r2SCAN meta-GGA predicts that vacancy-ordered double perovskite rubidium hexachloroplatinate has a volume of 27.7 Å3/atom. In experiments on it, the volume is 26.82 Å³/atom (diffraction).
HSE06+D3 predicts that Pt2SBr2 (#119) has a volume of 21.1 Å3/atom.
r2SCAN+rVV10 predicts that Hg2GeTe4 (#121) has a volume of 34.0 Å3/atom.
r2SCAN meta-GGA predicts that KGd2CuS4 (Cmcm) has a volume of 23.3 Å3/atom.
r2SCAN meta-GGA gives the Mo-Ir-Pt-Al compound MoIrPtAl7 (#107) a volume of 16.2 Å3/atom.
r2SCAN+D4 gives BiIrOS2 (C2/m) a volume of 16.7 Å3/atom.
r2SCAN meta-GGA predicts that the Ti-Ta-Ni compound TiTaNi6 (#187) has a volume of 11.7 Å3/atom.
r2SCAN meta-GGA predicts that Rh2CuPb (Fm-3m) has a volume of 15.3 Å3/atom.
r2SCAN meta-GGA gives the lead titanium technetium oxide Pb2TiTcO6 (#7) a volume of 12.6 Å3/atom.
r2SCAN+rVV10 predicts that the cesium scandium chloride CsScCl3 (#194) has a volume of 27.9 Å3/atom. When it is measured, the volume is 28.28 Å³/atom (diffraction).
r2SCAN+U+rVV10 gives the chromium zirconium fluoride CrZrF6 (#139) a volume of 17.3 Å3/atom.
r2SCAN meta-GGA gives the lithium yttrium bismuth antimonide LiYBiSb (#129) (nonmagnetic calculation) a volume of 25.6 Å3/atom.
r2SCAN meta-GGA gives the uranium beryllium silicide U4BeSi3 (#25) a volume of 18.0 Å3/atom.
r2SCAN meta-GGA gives the manganese copper germanide Mn2CuGe (#123) a volume of 13.9 Å3/atom.
r2SCAN meta-GGA gives the palladium lead bismuth sulfide Pd3PbBiS2 (#166) a volume of 21.2 Å3/atom.
r2SCAN+U predicts that the lithium manganese tungsten oxide Li2MnWO6 (#146) has a volume of 9.4 Å3/atom.